First-principles data

## hexagonal YSeH [P6₃/mmc]
WC results
computed smallest direct gap: 1.825 eV

## orthorhombic MgCdZn₄Se₂Te₄ [C222]
HSE06 hybrid DFT results
density: 5.152 g/cm³
mean distance to the nearest neighbour: 2.612 Å
lattice constant a: 6.099 Å
lattice constant b: 18.48 Å
lattice constant c: 6.099 Å
mean distance from Cd to its 4 nearest neighbours: 2.805 Å

## CdTlAs3O6 [R3]
SevenNet-0 (machine-learned potential) results
formation energy: -1.11 eV per atom

## tetragonal Ba₂V₂Se₂OF₂ [I4/mmm], uniaxial strain ∥ [100]: -1.5%
DFT (PBEsol) results
remark: not the ground state; doubtful
lowest optical phonon at the zone centre (negative if imaginary): -122.2 cm⁻¹

## Nb6C2N [P312]
optB88-vdW results
volume: 14.1 Å³ per atom

## tetragonal In₅NP₄ [I4̄]
GFN1-xTB (tight binding) results
elastic constant C44: 33.10 GPa
Poisson's ratio (Hill average): 0.328
Vickers hardness (empirical estimate): 3.920 GPa
longitudinal speed of sound in a polycrystal: 4.584 km/s
transverse speed of sound in a polycrystal: 2.320 km/s
elastic Debye temperature: 266.5 K

## CsRbNiO2 [Cmcm]
PET-OMat-S (machine-learned potential) results
transverse speed of sound in a polycrystal: 1.590 km/s
elastic Debye temperature: 180.0 K

## monoclinic Ag₂PbGeS₂Se₂ [C2]
r2SCAN meta-GGA results
lowest optical phonon at the zone centre (negative if imaginary): 32.26 cm⁻¹
mean electronic relative permittivity: 8.351
long-wavelength refractive index (mean over directions): 2.890

## rhombohedral Zn₂Ga₃AlO₈ [R3̄m], (0001) biaxial strain, ε = -3%
r2SCAN meta-GGA results
mean in-plane stress, positive in tension: -13.83 GPa

## Mg3ZnO4 [Cmmm], -1% biaxial strain in the (001) plane
GW (G₀W₀@HSE06) results
computed smallest direct gap: 6.725 eV

## orthorhombic ordered NbMo₀.₅W₀.₅ [Imm2]
HSE06 hybrid DFT results
computed band gap: 0.00 eV

## tetragonal Mn₂As [P4/nmm], uniaxial strain ∥ [100]: +2%
PBEsol+DMFT results
largest lasting moment of a d shell in the paramagnet: 3.679 μB
largest instantaneous moment of a d shell: 3.803 μB

## rhombohedral SrCdSn₂O₆ [R3]
HSE06 hybrid DFT results
computed band gap: 2.89 eV

## monoclinic CaGeSe₂ [Pm]
r2SCAN meta-GGA results
hole mass (harmonic mean over directions): 0.282 m_e

## rhombohedral Hf₂V₃Mn [R3̄m]
HSE06 hybrid DFT results
lowest optical phonon at the zone centre (negative if imaginary): 149.0 cm⁻¹

## monoclinic NaBO₂ [C2/c]
r2SCAN+D3(BJ) results
volume: 10.1 Å³ per atom
lab value: NaBO2 (R-3c): volume 11.08 Å³/atom (diffraction)